Computed values

We ran revTPSS on a thin (110)-oriented layer of ZnSe (zinc selenide) (approx. thickness 10 Å, S instead of the outermost Se) and found that its EA is 3.74 eV.
We ran PBEsol on the (11-20) surface of NaNbO3 (R3c) (8.2 Å film) and found that its EA is 4.30 eV.
We ran HSE06 on a free-standing 2D crystal of 2H-tungsten disulfide (P6₃/mmc) (2L) and found that its EA is 3.72 eV. In the lab, WS2 (R3m) shows an electron affinity of 3.62 eV (film, 1 layer, inverse photoemission with UPS).
We ran PBEsol on a free-standing 2D crystal of CdGeBr₂Cl₄ and found that its EA is 5.11 eV.